DFT results

Crystal  Space group  System  Theory  Remark  Result  measured
PtIr2Cu3  P-6m2  in the unit cell of PtNi2Cu3  MACE-MPA-0 (machine-learned potential)  without LO-TO splitting  highest zone-center phonon frequency 274 cm⁻¹  -
TaPd2P2  P-3m1  -  PBEsol  without LO-TO splitting  highest zone-center phonon frequency 350 cm⁻¹  -
B2 MnPd  Pm-3m  -1.2% biaxial strain in the (001) plane  TM  not the ground state  volume 14.7 Å³ per atom  unstrained MnPd (Pm-3m): volume 15.63 Å³/atom (diffraction)
BaScCu2Ge2  P-3m1  in the unit cell of BaYCu2Ge2  r2SCAN  -  resistivity from phonons at 300 K (in the basal plane) 34.40 μΩ cm; resistivity from phonons at 300 K (along c) 78.34 μΩ cm; electron-phonon coupling constant λ 0.430; electrons' mean free path at 300 K 7.572 nm  -
LaCaNi4In2  P-6m2  -  PBEsol  -  elastic constant C33 69.58 GPa; elastic constant C44 22.14 GPa; Poisson's ratio (Hill average) 0.301; longitudinal speed of sound in a polycrystal 3.818 km/s; transverse speed of sound in a polycrystal 2.036 km/s; elastic Debye temperature 252.8 K  -
GeSi3  R-3  +0.5% uniaxial strain along [0001]  HSE06  doubtful  calculated smallest direct gap 0.279 eV  -
Ta3Nb2Ag  P4/mmm  -  r2SCAN  -  resistivity from phonons at 300 K (in the basal plane) 28.51 μΩ cm; resistivity from phonons at 300 K (along c) 61.64 μΩ cm; electron-phonon coupling constant λ 0.873; electrons' mean free path at 300 K 3.111 nm  -
hexagonal potassium antimonide  -  -  PET-OMat-S (machine-learned potential)  -  volume 44.2 Å³ per atom  volume 42.02 Å³/atom (diffraction)
CaMg3Bi2N6  P1  -  HISS+SOC  -  calculated smallest direct gap 2.281 eV  -
Mo2Al2C  P63/mmc  -  r2SCAN  -  formation energy -0.16 eV per atom  -
Ru3WO8  Immm  -  vdW-DF2  -  density of states within about 0.4 eV of the Fermi level 0.485 states/eV per atom  -
Ba2NiCuAs2  P-6m2  -  r2SCAN  -  density 6.171 g/cm³; mean distance to the nearest neighbour 2.751 Å; lattice constant a 4.224 Å; lattice constant c 9.521 Å; mean distance from the Cu site to its 3 nearest neighbours 2.439 Å  -